Simulation summary

crystal & space group & system & experiment & method & remark & result \\
\hline
Hf$_{6}$PtCd & F4$_{1}$32 & - & - & DFT-r2SCAN & - & average volume per atom 20 Å³/atom \\
AlVO$_{3}$ & R-3 & - & - & r2SCAN+U & - & ΔG_OH* -0.19 eV; OER overpotential 1.59 V; reaction free energy of the OH* → O* step 0.23 eV \\
HfVP & Pnma & - & - & DFT-r2SCAN & - & calculated density 9.71 g/cm3; formation energy ΔE$_{cp}$ relative to the most competing phases -146 meV atom⁻¹; E$_{coh}$ per atom 5.98 eV/atom; N(E$_{F}$) 0.42 per eV per atom \\
SrCa$_{5}$Cd$_{2}$O$_{8}$ & Cmmm & (010) facet & - & DFT-r2SCAN & - & E$_{surf}$ 0.8 J/m2 \\
spinel FeRh$_{2}$S$_{4}$ & - & (310) facet & - & r2SCAN+rVV10 & a learned potential puts a cut that couldn't be used 0.10 J/m² lower & EA (semi-local DFT) 5.49 eV; semilocal ionization energy 5.71 eV \\
In$_{2}$Ti$_{2}$Nb$_{2}$N$_{3}$ & P-3m1 & - & - & DFT-r2SCAN & - & ⟨γ⟩_Wulff 1.03 J/m2; surface area fraction of the dominant form on the equilibrium crystal shape 73 %; flatness of the Wulff polyhedron 1.38; elongation of the equilibrium crystal shape 1; equilibrium morphology sphericity 0.83; formation energy at a particle size of 5 nm -1.023 eV/atom \\
Ca2AgReO6 & P21/c & (10-2) surface & - & DFT-r2SCAN & - & E$_{surf}$ 0.8 J/m2 \\
Hg$_{4}$Zr$_{8}$N$_{7}$ & P-3m1 & - & - & DFT-r2SCAN & - & calculated density 9.66 g/cm3; E$_{coh}$ per atom 5.71 eV/atom; N(E$_{F}$) 0.275 per eV per atom \\
orthorhombic LaScO3 & Pnma & - & - & DFT-r2SCAN & - & ε$_{elec}$ from r2SCAN 4.63 \\
Rb$_{3}$TlCu$_{2}$Nb$_{2}$O$_{2}$Te$_{6}$ & P2$_{1}$ & - & - & DFT-r2SCAN & - & heat of formation -1.1 eV/atom \\
Zn3Ta4O13 & P-1 & - & - & DFT-r2SCAN & - & G 70 GPa; elastic modulus 187 GPa \\
Zn$_{2}$Sc$_{3}$In$_{5}$Sn$_{2}$O$_{18}$ & P3 & - & - & DFT-r2SCAN & - & bulk modulus B$_{0}$ 184 GPa \\
K$_{2}$Zn$_{3}$Sb$_{3}$ & P6$_{3}$/mcm & - & - & DFT-HSE06 & - & computed bandgap 0.0 eV \\
Ca$_{16}$La$_{7}$ZnSb$_{8}$O$_{48}$ & P1 & - & - & DFT-r2SCAN & the magnetic order is undecided & maximum on-site magnetic moment 0.10 μB; magnetisation μ$_{0M}$ 0.01 T; magnitude of the spin polarization at the Fermi level 80 % \\
CuHgI$_{3}$ & C222$_{1}$ & H in an interstitial position & - & the study of a defect (r2SCAN+rVV10, against HSE06's band edges) & - & defect formation energy for a midgap Fermi level, minimized over the allowed atomic chemical potentials 1.76 eV \\
CoPt$_{2}$Zn & P4/mmm & (112) facet & - & DFT-r2SCAN & - & work function Φ 4.7 eV \\
Ca$_{2}$AgSb & Fm-3m & - & - & r2SCAN+rVV10 & - & average volume per atom 26 Å³/atom \\
AuIn5Se8 & P-42m & - & - & r2SCAN+rVV10 & - & calculated density 5.95 g/cm3; formation energy ΔE$_{cp}$ relative to the most competing phases 26 meV atom⁻¹; E$_{coh}$ per atom 3.34 eV/atom \\
BaCaFe2O5 & P4/mmm & - & - & r2SCAN+U & - & G 70 GPa; elastic modulus 179 GPa \\
Ge(CN2)2 & P-4n2 & - & - & DFT-HSE06 & - & computed minimum vertical gap between the valence and conduction bands 5.60 eV; computed E$_{gap}$ with SO coupling 5.27 eV \\
body-centered cubic elemental silver & - & (100) facet & Ag (Fm-3m): work function = 4.2 eV ((100) face) & DFT-r2SCAN & - & work function Φ 4.0 eV \\
Ac$_{2}$O$_{3}$ (actinium(III) oxide) & P4$_{2}$/nmc & - & Ac2O3 (P-3m1): volume = 18.16 Å³/atom (diffraction) & DFT-HSE06 & - & average volume per atom 20 Å³/atom \\
ZnRe$_{2}$N$_{4}$ & Pnnm & - & - & DFT-HSE06 & - & computed minimum vertical gap between the valence and conduction bands 2.68 eV; computed E$_{gap}$ with SO coupling 1.04 eV \\
CsSi$_{3}$BP$_{4}$ & P2$_{1}$/m & - & - & vdW-DF-cx & - & heat of formation -0.3 eV/atom \\